DFT results

Within r²SCAN, CdMnCr$_{4}$Se$_{8}$ (cadmium manganese chromium selenide) (F-43m) is found to have an average volume per atom of 22 A^3/atom.
FeCu4S4 (I-42m) (at 1.5 GPa) was studied in r²SCAN, where its average volume per atom equals 16 A^3/atom.
tialite (Al$_{2}$TiO$_{5}$) was studied in r²SCAN+D3(BJ), where its average volume per atom equals 10 A^3/atom.
Within rVV10, Nb$_{3}$SeS$_{8}$ (C2/m) is found to have an average volume per atom of 21 A^3/atom.
Ca2PdAu (Fm-3m) was studied in TPSS, where its average volume per atom equals 23 A^3/atom.
Within TM, TaNb$_{2}$Cr$_{2}$Mo intermetallic (Cmmm) ((010) biaxial strain, ε = +1.2%) is found to have an average volume per atom of 15 A^3/atom.
KAg$_{2}$Cu$_{3}$P$_{2}$ (potassium silver copper phosphide) (R-3m) was studied in HSE, where its average volume per atom equals 20 A^3/atom.
Na$_{2}$Li$_{2}$HfO$_{4}$ (sodium lithium hafnium oxide) (C2/m) was studied in LDA, where its average volume per atom equals 11 A^3/atom.
Within r²SCAN, MgLi$_{5}$ intermetallic (P-62m) is found to have an average volume per atom of 21 A^3/atom.
Within GGA-PBEsol, BaScLiSSe$_{2}$ (Cmcm) ((100) biaxial strain, ε = +1%) is found to have an average volume per atom of 23 A^3/atom.
Within SCAN, TaAg$_{2}$In intermetallic (F-43m) is found to have an average volume per atom of 18 A^3/atom.
Within r²SCAN, Zn$_{2}$TiPbO$_{6}$ (zinc titanium lead oxide) (R3) is found to have an average volume per atom of 11 A^3/atom.
Within HSE, Ta$_{3}$In intermetallic (P4/mmm) is found to have an average volume per atom of 19 A^3/atom.
Mg$_{4}$HgSTe$_{4}$ (R3m) was studied in MS0, where its average volume per atom equals 32 A^3/atom.
HfV$_{2}$Ga$_{4}$ intermetallic (I4/mmm) was studied in r²SCAN+SOC, where its average volume per atom equals 15 A^3/atom.
Within LDA, inverse Heusler Fe2CoSi (F-43m) (+0.75% biaxial strain in the (001) plane) is found to have an average volume per atom of 10 A^3/atom.
rock-salt GaTe (Fm-3m) (+2.25% biaxial strain in the (001) plane) was studied in r²SCAN, where its average volume per atom equals 26 A^3/atom. In the lab, unstrained GaTe (C2/m) shows a volume of 29.94 Å³/atom (diffraction).
NbW$_{2}$MoB$_{4}$ (niobium tungsten molybdenum boride) (Amm2) was studied in r²SCAN, where its average volume per atom equals 11 A^3/atom.
Sr$_{2}$CaPbTe$_{4}$ (strontium calcium lead telluride) (P2/m) (+1.5% uniaxial deformation along [001]) was studied in MACE-MPA-0 (machine-learned potential), where its average volume per atom equals 36 A^3/atom.
Within r²SCAN+SOC, Sr$_{2}$SnPbSi (strontium tin lead silicide) (Pm) is found to have an average volume per atom of 31 A^3/atom.
Cd$_{3}$Hg$_{2}$S$_{4}$Te (Imm2) ((100) biaxial strain, ε = -3%) was studied in HISS+SOC, where its average volume per atom equals 26 A^3/atom.
CaZrIr$_{2}$ intermetallic (P4/mmm) ((001) biaxial strain, ε = -1.5%) was studied in r²SCAN, where its average volume per atom equals 18 A^3/atom.
Within HISS, Al$_{2}$Ga$_{2}$N$_{2}$AsSb (Pmm2) is found to have an average volume per atom of 18 A^3/atom.
Hf$_{2}$N$_{2}$S (P-3m1) (at 6 GPa) was studied in OFR2, where its average volume per atom equals 14 A^3/atom.